Simulation summary

At the GW (G₀W₀@PBEsol) level, orthorhombic Ga3PAs2 [Imm2] shows a computed smallest direct gap of 1.362 eV.
At the HSE06@PBE level, orthorhombic Ba2ZnS3 [Pnma] shows a computed smallest direct gap of 2.990 eV. When it is measured, the band gap is 3.18 eV (powder, optical absorption spectrum).
At the PBE0@PBE level, Ge5SiP6 [Cm] shows a computed smallest direct gap of 1.434 eV.
At the HSE06@PBE level, SnSiO4 [C2221] (+0.8% uniaxial strain along [100]) shows a computed smallest direct gap of 4.726 eV.
According to HSE03, tetragonal Sr2ZrTiO6 [I4/m] (ε = +1% along [001], all other strain components zero) has a computed smallest direct gap of 3.922 eV.
At the PW91 level, trigonal MgBe2As2 [P-3m1] shows a computed smallest direct gap of 2.556 eV.
At the rev-vdW-DF2 level, an atomically thin sheet of InSbSe3 shows a computed smallest direct gap of 1.299 eV.
According to DFT (PBEsol), monoclinic Li4SiGeO6 [Cm] has a computed smallest direct gap of 4.464 eV.
At the PBE0@PBE level, α-beryllium chloride [Ibam] (uniaxial strain ε = +1.5% along [001]) shows a computed smallest direct gap of 8.791 eV.
According to hybrid DFT (HSE06), rhombohedral Tl3AsS3 [R3m] has a computed smallest direct gap of 1.234 eV.
According to HSE06@PBE, orthorhombic InAlPAs [Pmm2] (at 1.5 GPa) has a computed smallest direct gap of 1.727 eV.
At the DFT (LDA) level, aluminum nitride (AlN) shows a computed smallest direct gap of 4.268 eV. Experimentally, it has a band gap of 6.2 eV (adamantine, 300 K).
According to HSE03, tetragonal LaYSc2O6 [P4/mmm] has a computed smallest direct gap of 3.773 eV.
At the GW (G₀W₀@PBE) level, trigonal ordered ZnS0.5Se0.5 [P3m1] shows a computed smallest direct gap of 2.434 eV.
At the HSE06@PBE level, orthorhombic AlB7N8 [Cmm2] (uniaxial strain ε = -0.5% along [100]) shows a computed smallest direct gap of 5.449 eV.
According to optB88-vdW, orthorhombic ordered NaCl0.6Br0.4 [Immm] has a computed smallest direct gap of 4.406 eV.
According to PBE+D3(BJ), monoclinic Hf2ZrTiS8 [P2/m] (sheared by +1.12% between the [010] and [001] axes) has a computed smallest direct gap of 0.321 eV.
According to hybrid DFT (HSE06), an atomically thin sheet of ZrPtS4 has a computed smallest direct gap of 2.075 eV.
According to rev-vdW-DF2, monoclinic SnSi5Ge6 [Cm] (uniaxial strain ε = +0.5% along [010]) has a computed smallest direct gap of 0.442 eV.
According to PBE0, orthorhombic AsNbO4 [Pnna] has a computed smallest direct gap of 4.767 eV.
According to DFT (PBEsol), Pb2ZrTiO6 [I4/m] (+1.6% biaxial strain in the (001) plane, other dimensions held) has a computed smallest direct gap of 2.237 eV.
According to hybrid DFT (HSE06), Pb3SnTi2O9 [P4mm] has a computed smallest direct gap of 3.369 eV.
At the PBE+D3 level, monoclinic ZnAl6SiN8 [Pm] ((010) biaxial strain, ε = +1.5%) shows a computed smallest direct gap of 3.650 eV.
According to PBE0@PBE, trigonal Mg2Cd3Zn3O8 [P3m1] (uniaxial strain ε = -1.2% along [0001]) has a computed smallest direct gap of 2.396 eV.
According to PBE+D3(BJ), 2H-PbI2 [P-3m1] has a computed smallest direct gap of 2.183 eV. In experiments on PbI2 (P-3m1), the band gap is 2.55 eV.
At the hybrid DFT (HSE06) level, tetragonal ordered In0.5Al0.5P [P-4m2] shows a computed smallest direct gap of 2.541 eV. As measured, In0.5Al0.5P (zincblende random alloy, F-43m) has a smallest direct gap of 2.6 eV (film, low-temperature optical absorption).
At the DFT (r2SCAN) level, monoclinic ZnCdW2O8 [P2] (uniaxial strain ε = +0.8% along [100]) shows a computed smallest direct gap of 3.407 eV.
At the SCAN level, tetragonal Ba2TiSnO6 [P4/mmm] ((110) biaxial strain, ε = +2%) shows a computed smallest direct gap of 3.064 eV.
At the PBE0@PBE level, monoclinic GeCO4 [Cc] (using the SiCO4 cell parameters) shows a computed smallest direct gap of 7.537 eV.
According to HSE06@PBE, rhombohedral SrGa2HfO6 [R32] has a computed smallest direct gap of 5.046 eV.
At the LAK level, alpha-PbO2-type tin dioxide [Pbcn] shows a computed smallest direct gap of 2.566 eV. In experiments on SnO2 (Pbcn), the band gap is 3.74 eV (film, optical transmission).
At the GW (G₀W₀@PBEsol) level, tetragonal BaCdPF [P4/nmm] ((001) biaxial strain, ε = +4.5%) shows a computed smallest direct gap of 1.430 eV.